Computed values

With hybrid DFT (HSE06), we obtain for a neutral O vacancy (next to 2 Ti) in Ba3ZrTi2O9 [Amm2] (30-atom cell) a theoretical maximum bandgap in the neighbourhood of the Fermi energy of 3.113 eV and a theoretical energy gap between occupied and unoccupied states of 0.436 eV.

Calculations on substitutional Ga on the In site (Ga_In) in InK3P2 [Ibam] (8.33% Ga-doped) with hybrid DFT (HSE06) yield a theoretical maximum bandgap in the neighbourhood of the Fermi energy of 1.494 eV and a theoretical energy gap between occupied and unoccupied states of 1.494 eV.

Experimentally, undoped Ba2O7V2 (P-1) has a band gap of 3.09 eV (powder, UV-visible absorption edge). With r2SCAN+D3(BJ)-ATM, we obtain for substitutional Y on the Ba site (Y_Ba) in Ba2O7V2 [C2/m] (25% Y-doped) a theoretical maximum bandgap in the neighbourhood of the Fermi energy of 3.452 eV and a theoretical energy gap between occupied and unoccupied states of 0.000 eV.

Calculations on a neutral vacant P site (Va_P) (site 1 of 2) in P3Rb2 [Fmmm] (30-atom supercell) with DD-r2SCANH (remark: doubtful) yield a theoretical maximum bandgap in the neighbourhood of the Fermi energy of 1.382 eV.